Simulation summary

Crystal & Space group & System & Theory & Remark & Result & expt. \\
\hline
Ag2Al3Ca3MgTl6 & F222, no. 22 & - & DFT-LDA & - & density of states within about 0.4 eV of the Fermi energy 0.345 states/eV per atom & - \\
Mo3Nb2Si10 & Fmmm, no. 69 & Si_Mo^{0} defect (site 1 of 2), 45-atom cell, from the pure elements & hybrid DFT (HSE06) & doubtful: it includes the strain energy of another functional's geometry & ΔEf 4.25 eV & - \\
Mg2HgO3 & C2/m & - & r2SCAN+D3(BJ) & - & avg. distance from Hg to its 2 NNs 2.316 Å; avg. distance from Mg to its 2 NNs 2.096 Å & - \\
Al5Co2PtRu2 & P4mm, no. 99 & V_Al^{0} defect (site 1 of 5), 40-atom cell & r2SCAN+rVV10 & - & density of states within about 0.4 eV of the Fermi energy 0.467 states/eV per atom; spin polarization near EF 0.81 %; largest local spin magnetic moment μ_spin 0.509 Bohr magnetons & - \\
Pd3Ti & I4/mmm, no. 139 & - & HSEsol & - & calculated energy gap 0.00 eV & - \\
Nb2S8TaW & Pmm2, no. 25 & - & hybrid DFT (HSE06) & - & density of states within about 0.4 eV of the Fermi energy 0.386 states/eV per atom & - \\
Ca2Pt3PdGe4 & P-4m2 & neutral Pd-on-Pt antisite (4-fold site), 30-atom cell & HSE03 & - & density of states within about 0.4 eV of the Fermi energy 0.383 states/eV per atom & - \\
Al3Pd & Pnma, no. 62 & (100)-oriented surface, 16.8 Å film & BEEF-vdW & - & density of states within about 0.2 eV of the Fermi energy 0.335 states/eV per atom & - \\
Cl6K3Sc & R-3, no. 148 & Ti_Sc defect, 1 in 4 & DFT-LDA & doubtful: it includes the strain energy of another functional's geometry & energy of substitution 2.46 eV & - \\
W3MoSe3Te5 & Cm & Ta substituting for W (site 2 of 3), 1 in 6 & rVV10 & - & calculated largest eigenvalue gap in the neighborhood of the Fermi level 0.494 eV; calculated highest occupied to lowest unoccupied eigenvalue gap 0.000 eV & - \\
Bi2SSe2 & R3m, no. 160 & free-standing 2D crystal, 3 layers & rVV10 & - & calculated energy gap 0.15 eV & - \\
CoFeNi & Pnma, no. 62 & (001)-oriented surface, 14.9 Å film & HISS & - & magnetization M 1.93 μB per atom & - \\
rutile HfO2 & P42/mnm & - & SevenNet-l3i5 (machine-learned potential) & - & isotropic shear modulus μ (Hill approximation) 96.67 GPa; E_VRH 252.0 GPa; elastic stiffness coefficient c11 262.9 GPa; elastic stiffness coefficient c12 187.8 GPa; elastic stiffness coefficient c13 151.7 GPa; elastic stiffness coefficient c33 444.9 GPa & HfO2 (P21/c): shear modulus = 109.2 GPa (powder, sonic resonance at room temperature), Young's modulus = 283.6 GPa (powder, sonic resonance at room temperature) \\
ordered In0.5Al0.5N & Pmn21, no. 31 & V_In^{0} defect (site 1 of 2), 32-atom cell & DFT (PBEsol) & doubtful: the moment doesn't fit the electron count, so bands are partly filled on this k-mesh & M_tot per cell 2.874 Bohr magnetons; largest local spin magnetic moment μ_spin 0.532 Bohr magnetons & - \\
Ba2Ag & Pnma & (010) surface, 4.8 Å film & DFT (r2SCAN) & - & surface energy per unit area 0.40 J/m² & - \\
Ag2AlGaS4 & I-4, no. 82 & - & SevenNet-l3i5+D3(BJ) (machine-learned potential) & - & incompressibility 70 GPa & - \\
Pb3SSe2 & C2/c, no. 15 & (010)-oriented surface, 19.2 Å film & r2SCAN+rVV10 & - & surface energy per unit area 0.57 J/m² & - \\
Sc4Y & I4/m, no. 87 & - & TM & doubtful: it includes the strain energy of another functional's geometry & E_form 0.07 eV atom⁻¹ & - \\
AgLuTe2 & P-421m, no. 113 & - & hybrid DFT (HSE06) & - & calculated energy gap 1.45 eV & - \\
ordered Sn0.5Ge0.5 & P63/mmc, no. 194 & (0001)-oriented surface, 7.1 Å film, hydrogen-capped & DFT-LDA & - & calculated energy gap 0.34 eV & - \\
FeMnNi3Pd2Pt & Pm, no. 6 & - & DFT (PBEsol) & - & incompressibility 205 GPa & - \\
Cd3InO6Sc & R3m, no. 160 & Na_Cd defect (site 2 of 3), 1 in 12 & vdW-DF-C09 & doubtful: the moment doesn't fit the electron count, so bands are partly filled on this k-mesh & M_tot per cell 0.736 Bohr magnetons; largest local spin magnetic moment μ_spin 0.167 Bohr magnetons & - \\
Ga2MgTi2 & P4/mbm, no. 127 & (101)-oriented surface, 9.2 Å film & EV93 & - & density of states within about 0.2 eV of the Fermi energy 0.794 states/eV per atom & - \\
PdNiZn5 & P4/mmm & Al substituting for Ni, 1 in 4 & hybrid DFT (HSE06) & - & energy of substitution 0.71 eV & - \\